According to HSE06, CaBi2O4 in C2/m, no. 12 has a calculated VBM–CBM gap of 3.8 eV.

At the r²SCAN level, CsMoBr4 in P2/m shows a maximum local magnetic moment of 2.02 Bohr magnetons and a magnetisation μ0M of 0.00 T.

At the r²SCAN level, Li3Ag2F4 in R-3m, no. 166 shows a bulk modulus K of 85 GPa.

According to HSE06, HfTi3O8 in P2, no. 3 has a calculated VBM–CBM gap of 4.4 eV.

At the PBEsol level, Nd3Th4N7 in R3 (wavelength: 633, thickness: 10) shows a reflectance contrast between polarisations at 633 nm of 2 points and a redness minus yellowness (a* − b*) of 23.

At the HSE06 level, Mg2TaVO6 in R3 (temperature: 300, grain: 50) (remark: without scattering by spins) shows a largest principal value of the lattice thermal conductivity tensor at 300 K (HSE06, phonon BTE) of 4.18 W m-1 K-1, a directionally averaged lattice thermal conductivity κL of the isotopically pure crystal at 300 K from the HSE06 phonon BTE of 4.06 W m-1 K-1, a κph(300 K) along a from HSE06 Boltzmann transport calculations of 4.18 W m-1 K-1, a lattice thermal conductivity along the b axis at 300 K from the Boltzmann transport equation with HSE06 of 4.18 W m-1 K-1 and a c-axis κl at T = 300 K obtained by solving the BTE at the HSE06 level of 3.80 W m-1 K-1.

At the r²SCAN level, CsInTe2 in C2/c, no. 15 shows an ε∞ (r2SCAN) of 5.31.

According to r2SCAN with independent particles and HSEsol's gap, at 2000 nm, RhSiTe in P21/c, no. 14 (gap: own, wavelength: 2000, thickness: 500) has a refractive index at 2000 nm (for photon energies below the direct gap) of 4.31 and a birefringence Δn at 2000 nm for a photon energy below the direct gap of 0.522.

At the PBEsol level, Hf3Ti2SnB8 in P3m1 shows a density ρ of 9.25 g cm⁻³, an E_hull (compound itself excluded from the hull) of 21 meV atom⁻¹ and an electronic density of states at the Fermi level N(EF) of 0.15 per eV per atom.

At the r²SCAN level, the silver metasilicate (100) surface in Cmc21, no. 36 shows a surface energy γ of 0.4 J m⁻².

In experiments on Sc2Si2O7 (C2/m), the thermal conductivity is 9.3 W/(m K) (polycrystal, 295 K, steady-state thermoreflectance). According to r²SCAN, thortveitite (scandium disilicate) in C2/m, no. 12 (temperature: 300) has a lattice thermal conductivity along the c axis at 300 K (BTE, r2SCAN) of 10.73 W m-1 K-1 and a κ_lat/α_linear (r2SCAN, 300 K) of 3.74 MW/m.

At the r²SCAN level, Fe2Al in I4/mmm, no. 139 shows a volume of 12 A^3/atom.